Calculated properties

At the PBE+D3(BJ) level, NbReS2Se2 (space group P3m1) shows a formation energy per atom of -0.65 eV/atom. At the DFT-r2SCAN level, layered lithium cobalt oxide (space group R-3m, #166) shows a formation energy per atom of -1.80 eV/atom. When it is measured, the formation enthalpy is -678.1 kJ/mol (powder, 298 K, high-temperature oxide melt drop solution calorimetry). At the DFT-PBE level, LuSr2VO6 (space group P4/mmm, #123) shows a formation energy per atom of -2.83 eV/atom. According to DFT-PBEsol, SrAgPO4 (space group Cmcm, #63) has a formation energy per atom of -2.23 eV/atom. At the DFT (LDA) level, WMo3Te8 (space group Imm2, #44) shows a formation energy per atom of -0.17 eV/atom. At the SevenNet-l3i5 (machine-learned potential) level, Cu6AuSn (space group P4/mmm, #123) shows a formation energy per atom of 0.01 eV/atom. According to revPBE, WVN2 (space group Imm2, #44) (remark: doubtful: it includes the strain energy of another functional's geometry) has a formation energy per atom of -0.57 eV/atom. At the MACE-MPA-0 (machine-learned potential) level, CaZr2Pb2 (space group P4/nmm, #129) shows a formation energy per atom of 0.03 eV/atom. According to DFT-PBE, RuCoSn2 (space group P21, #4) has a formation energy per atom of 0.03 eV/atom. At the rev-vdW-DF2 level, HfZrS3Se (space group P3m1) shows a formation energy per atom of -1.63 eV/atom. At the DFT-PBEsol level, LiInHf2O6 (space group Pmm2, #25) shows a formation energy per atom of -2.68 eV/atom. According to TPSS, CoCuSn2 (space group P-6m2, #187) (remark: doubtful: it includes the strain energy of another functional's geometry) has a formation energy per atom of 0.00 eV/atom. At the DFT-PBEsol level, B3AsSb2 (space group P3m1, #156) shows a formation energy per atom of 0.29 eV/atom. According to DFT-PBEsol, Mo6BC3 (space group Amm2, #38) has a formation energy per atom of 0.05 eV/atom. According to PBE+U, KLi2FeO3 (space group Cmcm, #63) has a formation energy per atom of -1.87 eV/atom. According to DFT-PBEsol, CdFe4P4S (space group I4/mmm, #139) has a formation energy per atom of 0.13 eV/atom. According to DFT-r2SCAN, an ultrathin sheet of lanthanum diiodide (LaI2) has a formation energy per atom of -1.78 eV/atom. According to DFT-PBEsol, Na2PO8F (space group P3, #143) has a formation energy per atom of -0.76 eV/atom. At the DFT (LDA) level, polar orthorhombic hafnium oxide (space group Pca21, #29) (remark: doubtful: it includes the strain energy of another functional's geometry) shows a formation energy per atom of -3.96 eV/atom. Experimentally, HfO2 (phase not stated) has a formation enthalpy of -271 kcal/mol (298 K). At the DFT-r2SCAN level, zirconium silicate (ZrSiO4) (space group Cmmm, #65) shows a formation energy per atom of -3.07 eV/atom. Experimentally, ZrSiO4 (phase not stated) has a formation enthalpy of -2036 kJ/mol (298 K). At the DFT (LDA) level, Ba2SrIrO6 (space group Fm-3m, #225) (remark: not the ground state; doubtful) shows a formation energy per atom of -2.61 eV/atom. At the SCAN level, TiFe2Pd (space group P4mm, #99) (remark: doubtful: it includes the strain energy of another functional's geometry) shows a formation energy per atom of -0.30 eV/atom. According to DFT-r2SCAN, PdRuFe4 (space group Cmme, #67) (remark: doubtful: it includes the strain energy of another functional's geometry) has a formation energy per atom of 0.05 eV/atom. According to DFT (LDA), MoReTe4 (space group P-6m2) (remark: doubtful: it includes the strain energy of another functional's geometry) has a formation energy per atom of 0.02 eV/atom. According to PET-OMat-S+D3(BJ) (machine-learned potential), CdHgZnS3 (space group P3m1, #156) has a formation energy per atom of -0.55 eV/atom. At the DFT (LDA) level, alpha-cristobalite GeO2 (space group P41212) shows a formation energy per atom of -1.88 eV/atom. Experimentally, GeO2 (phase not stated) has a formation enthalpy of -535 kJ/mol. At the DFT-PBEsol level, VTaC2 (space group I41/amd, #141) shows a formation energy per atom of -0.55 eV/atom. At the PBE+U level, Li2MnCrF7 (space group Imma) shows a formation energy per atom of -3.01 eV/atom. According to AM05, TaNbMo2C2 (space group P3m1, #156) (P3m1 order with 20% unlike pairs) (remark: doubtful: it includes the strain energy of another functional's geometry) has a formation energy per atom of -0.39 eV/atom. According to DFT-PBE, rhodium dioxide (RhO2) (space group Fm-3m, #225) has a formation energy per atom of -0.49 eV/atom. Measurements on RhO2 (P42/mnm) find a formation enthalpy of -244.9 kJ/mol (powder, 298.15 K, solid-state EMF cell). According to PET-OMat-S (machine-learned potential), CoIrNiAl (space group Pmmm) has a formation energy per atom of -0.35 eV/atom. At the DFT-PBE level, Mg3Zn5O8 (space group Pm, #6) shows a formation energy per atom of -1.88 eV/atom.